First-principles data

At the HISS level, YFe2Ga2C in P4/mmm shows a near-Fermi-level density of states (DOS, window half-width ≈ 0.2 eV) of 0.245 states/eV per atom, a GH of 123.0 GPa, an E_Hill of 298.5 GPa, an elastic stiffness coefficient c11 of 360.4 GPa, an elastic stiffness coefficient c12 of 140.3 GPa and an elastic stiffness coefficient c13 of 88.98 GPa.

At the HSE06 level, Cd2HgBe2Se5 in R3m shows a formation energy from the elements of -0.61 eV atom⁻¹.

As measured, BiNbO4 (Pnna) has a highest zone-centre phonon of 894 cm⁻¹ (powder, Raman scattering at room temperature). At the MACE-MPA-0+D3(BJ) (machine-learned potential) level, BiNbO4 in Cmc21 (remark: without LO-TO splitting) shows a highest Γ-point phonon frequency of 826 cm-1.

At the r2SCAN level, Ti5W in P-1 (remark: without LO-TO splitting) shows a highest Γ-point phonon frequency of 245 cm-1.

At the MACE-MPA-0 (machine-learned potential) level, Nb3Mo3AgAl in R3 (remark: without LO-TO splitting) shows a highest Γ-point phonon frequency of 261 cm-1.

At the PBEsol level, Al5As2Sb3 in I-4m2 shows a polycrystalline shear wave velocity of 2.808 km s⁻¹ and a ΘD (elastic) of 312.1 K.

According to r2SCAN, RaSr2Se3 in P-3m1 (+1% biaxial strain in the (11-20) plane) has a strain energy Es of 1.644 meV per atom and a mean in-plane normal stress in the tension-positive convention of 0.779 GPa.

At the LAK level, In4AlP5 in I-4m2 shows a conduction-band effective mass of 0.15 m0.

According to HSE06, SrCa3O4 in Pm-3m (+3% biaxial strain parallel to (001)) has a calculated minimum direct energy gap of 4.802 eV.

According to optB88-vdW, CaPdGa2Pb in I4mm (remark: without LO-TO splitting) has a highest Γ-point phonon frequency of 177 cm-1.

According to PET-OMAD-S (machine-learned potential), Pb7STe6 in R-3m (remark: without LO-TO splitting) has a highest Γ-point phonon frequency of 181 cm-1.

At the r²SCAN+D3(BJ) level, Sr4GeTeI2 in P2/m shows a conduction-band effective mass of 0.36 m0.

At the GAM level, Sc4PdNi2Cu in R-3m (+1% biaxial strain parallel to (10-10)) shows a near-Fermi-level density of states (DOS, window half-width ≈ 0.2 eV) of 0.762 states/eV per atom, a strain energy Es of 1.514 meV per atom and a mean in-plane normal stress in the tension-positive convention of 1.616 GPa.

At the HSE06+D3(BJ) level, Sr2CuZn in R3m (keeping the Ba2CuZn lattice) shows a near-Fermi-level density of states (DOS, window half-width ≈ 0.2 eV) of 0.573 states/eV per atom and an avg. Fermi velocity vF of 5.563 10⁵ m/s.

According to PET-OMat-S (machine-learned potential), In3Ga2AlAs6 in P-4m2 has a V/N of 26.6 A^3/atom.

According to r2SCAN, CsNbCl6 in R-3 (P = 4 GPa) (remark: without LO-TO splitting) has a highest Γ-point phonon frequency of 382 cm-1.